At the DFT (r2SCAN) level, AgHgMn2 (space group Fm-3m, No. 225) shows a V/N of 17.3 A^3/atom. According to DFT (r2SCAN), AuC4N3 (space group P21/m, No. 11) has an electronic dielectric constant of 3.63. According to r²SCAN+rVV10, AsHgNa (space group Pbcm, No. 57) has a formation energy per atom of -0.30 eV per atom. According to DFT (r2SCAN), Ba4O10Ti3 (space group Fmm2, No. 42) has a maximum thickness-mode coupling k_t² for longitudinal bulk acoustic waves of 35.5 %, a largest d33 over all crystal orientations of 68.6 pC/N, a highest longitudinal piezoelectric stress constant of 4.79 C/m², a max. clamped-film piezoelectric constant e31,f of 4.79 C/m², a maximum piezoelectric voltage constant g33 of 102.4 mV m/N and a maximum piezoelectric energy-harvesting FOM (e31,f)²/(ε_0ε_r) of 35.4 GPa. At the r²SCAN+rVV10 level, CdNaSb3 (space group Cmc21, No. 36) shows a net magnetic moment μ of 0.00 Bohr magnetons per atom. At the DFT (r2SCAN) level, MoNTa (space group P4/nmm, No. 129) shows a density of 13.06 g/cm^3, an energy relative to competing phases of 19 meV atom⁻¹, a cohesive energy Ec of 7.01 eV per atom and a D(EF) of 0.23 per eV per atom. According to r²SCAN+rVV10, Sb2O3 (antimony(III) oxide) (space group Cmc21, No. 36) has a density of 5.63 g/cm^3 and a cohesive energy Ec of 4.26 eV per atom. Experimentally, Sb2O3 (phase not stated) has a cohesive energy of 4.14 eV per atom (heats of formation). Experimentally, Sb2O3 (valentinite, orthorhombic, Pccn) has a density of 5.8292 g/cm³ (X-ray). According to r²SCAN+rVV10, Pb(SCN)2 (lead(II) thiocyanate) (space group C2/c, No. 15) (remark: without LO-TO splitting) has a highest-frequency Γ mode without LO–TO splitting of 2067 cm^-1. As measured, Pb(SCN)2 (C2/c) has a highest zone-centre phonon of 2034 cm⁻¹ (powder, 295 K, Raman). According to r²SCAN+rVV10, TlSe-type In0.5Ga0.5Se (space group I4/mcm, No. 140) has a density of 5.62 g/cm^3, an energy relative to competing phases of 86 meV atom⁻¹ and a cohesive energy Ec of 3.35 eV per atom. At the DFT (r2SCAN) level, CdGe2MnNa (space group P21/m, No. 11) shows a V/N of 21.2 A^3/atom. According to r²SCAN+rVV10, Rb2PtI4 (space group P4/mmm) (remark: without LO-TO splitting) has a highest-frequency Γ mode without LO–TO splitting of 181 cm^-1. At the DFT (r2SCAN) level, BeCl4Li2 (space group R-3, No. 148) shows a formation energy per atom of -1.88 eV per atom. Experimentally, BeCl4Li2 (phase not stated) has a formation enthalpy of -1320 kJ/mol (298 K). At the DFT (r2SCAN) level, B2F2O3Pb (space group P31m, No. 157) (remark: without LO-TO splitting) shows a highest-frequency Γ mode without LO–TO splitting of 1007 cm^-1. According to r²SCAN+rVV10, La3Th (space group P21/m, No. 11) has a formation energy per atom of 0.08 eV per atom. At the r²SCAN+rVV10 level, Li2O15Si7 (space group Aem2, No. 39) shows a formation energy per atom of -2.96 eV per atom. According to r²SCAN+rVV10, α-sodium metavanadate has a mean refractive index change per unit pressure of 15.25 10⁻³ per GPa, a largest stress-optical coefficient of 16.39 per TPa, a largest longitudinal-mode acousto-optic figure of merit of 11.4 10⁻¹⁵ s³/kg and a largest Brillouin scattering figure of merit n⁷p²/ρv of 399 10⁻⁹ m² s/kg. At the r²SCAN+rVV10 level, the rock salt cesium chloride(311) surface shows a surface formation energy of 0.28 J/m^2. According to DFT (PBEsol), InIrSc2 (space group P4/mmm, No. 123) has an electron–phonon coupling constant times mean square phonon energy of 116 meV² and an Allen–Dynes logarithmic average frequency of 14.1 meV. According to r²SCAN+rVV10, KS4Ta2 (space group Pm, No. 6) has a net magnetic moment μ of 0.00 Bohr magnetons per atom. At the DFT (r2SCAN) level, Mg2PtO4 (space group Imma) shows a density of 6.60 g/cm^3, an energy relative to competing phases of 11 meV atom⁻¹ and a cohesive energy Ec of 4.92 eV per atom. At the hybrid DFT (HSE06) level, O6SbSr2Ta (space group C2/m, No. 12) shows a calculated E_gap of 2.42 eV. At the DFT (r2SCAN) level, BiCa3H4 (space group P4/mmm, No. 123) shows a net magnetic moment μ of 0.00 Bohr magnetons per atom. According to DFT (r2SCAN), LaPd2Si2 (space group I4/mmm) has a resistivity ρ at 300 K of 17.5 micro-ohm cm. At the DFT (r2SCAN) level, ordered CaMg0.75Hg0.25 (space group Im-3m, No. 229) shows a V/N of 29.7 A^3/atom. According to DFT (r2SCAN), CaScCo4Si4 (space group P4/mmm) has a calculated E_gap of 0.00 eV. At the r²SCAN+rVV10 level, S2TlY (space group R-3m, No. 166) shows a V/N of 25.8 A^3/atom. According to DFT (PBE), PtTeTh (space group P4/nmm, No. 129) has a net magnetic moment μ of 0.00 Bohr magnetons per atom. At the hybrid DFT (HSE06) level, F3LiPb (space group R3c, No. 161) shows a calculated lowest direct bandgap of 5.67 eV. At the phonons alone in PBEsol, at 300 K level, NbNi3 (space group P63/mmc, No. 194) shows a 300 K mean free path of conduction electrons of 8.6 nm. At the r²SCAN+D4 level, WTe2 (tungsten ditelluride) (space group P-6m2, No. 187) shows a formation energy per atom of -0.06 eV per atom. In the lab, WTe2 (Pmn21) shows a formation enthalpy of -38 kJ/mol (single crystal, 298.15 K, fluorine combustion calorimetry). At the r²SCAN+D4 level, BSe2Ta2 (space group P-3m1, No. 164) shows an energy per unit area required to peel a layer from the bulk of 18.6 meV/Å^2. At the DFT (r2SCAN) level, matlockite-type lanthanum oxychloride shows a calculated E_gap of 4.57 eV.